Simulation summary

DFT-PBEsol gives Zr₂Ta₃CN₄ (space group P3m1) a volume of 11.3 Å3/atom.
In experiments on unstrained Mg2SiO4 (Fd-3m), the volume is 9.36 Å³/atom (diffraction). DFT-PBEsol gives Mg₂SiO₄ (space group Fd3̄m) ((110)-plane biaxial strain: +3%) a volume of 9.8 Å3/atom.